[r2SCAN] BYNO, (110) thin film, thickness ~9 Å, Se replacing the outermost O atoms: work function = 4.16 eV
[LDA] orthorhombic MnTe2Zn [Pnnm], (001) face, 4.2 Å slab: work function = 5.13 eV
[rev-vdW-DF2] monoclinic Co2GeSi [P2_1], (100) face, 9.1 Å slab: work function = 4.74 eV
[SCAN] hexagonal Cu5W [P6_322], (10-10) face, 7.7 Å slab: work function = 4.20 eV
[PBEsol] hexagonal titanium monoselenide [P6_3/mmc], (10-10) face, 11.6 Å slab: work function = 3.95 eV
[PBEsol] B2 ScRu [Pm-3m], (110) surface, 13.6 Å film: work function = 3.82 eV
[LDA] orthorhombic Ge2IrNi [Pmn2_1], (100) face, 3.6 Å slab: work function = 4.91 eV
[PBEsol] monoclinic Ag2CuSn [P2_1/m], (010) face, 4.5 Å slab: work function = 4.50 eV
[PBE] TiSb2 [I4/mcm], (101) surface, 4.4 Å film: work function = 4.50 eV
[HSE03] tin(IV) selenide, point defect Bi_Sn in a sheet, with 25% bismuth: work function = 5.99 eV
[PBE] tetragonal N2TiZr [P4/mmm], (110) face, 11.0 Å slab: work function = 2.38 eV
[r²SCAN+rVV10] orthorhombic AgW2 [Fmmm], (001) face, 13.9 Å slab: work function = 5.93 eV
[WC] CoNi2Cu [Pmm2], (110) surface, 6.0 Å film: work function = 5.08 eV
[PBEsol] InZrCN, (110) film, about 9 Å thick (on the ordered crystal's own axes), with Al for the outermost In: work function = 4.02 eV
[PBE] trigonal tellurium, (0001) face, 13.9 Å slab: work function = 4.55 eV; vs expt.: Te (P3121): work function = 4.7 eV (polycrystal, preferred literature value)
[PBEsol] tetragonal C3TaTiV [I4mm], (110) face, 8.6 Å slab: work function = 3.91 eV
[PBE] orthorhombic PdPtSi2 [Pmn2_1], (100) face, 3.6 Å slab: work function = 4.93 eV
[PBE] hexagonal N2TaW [P-6m2], (11-20) face, 4.4 Å slab: work function = 4.04 eV
[PBEsol] gupeiite (triiron silicide), (110) face, 5.9 Å slab: work function = 4.92 eV
[LDA] 1T-nickel ditelluride, (10-10) face, 10.0 Å slab: work function = 4.92 eV; vs expt.: NiTe2 (P-3m1): work function = 4.5 eV (single crystal, (0001) face, 300 K, low-energy cutoff in two-photon photoemission)
[PBEsol] rhombohedral AsSbSiZn [R3m], (11-20) face, 6.1 Å slab: work function = 5.00 eV
[optB88-vdW] FeB-type hafnium monosilicide, (100) face, 13.8 Å slab: work function = 3.05 eV
[PBEsol] orthorhombic CrN3Ti2 [Immm], (010) face, 6.3 Å slab: work function = 3.38 eV
[PBE] rhombohedral C2ScV [R-3m], (10-10) face, 3.5 Å slab: work function = 3.11 eV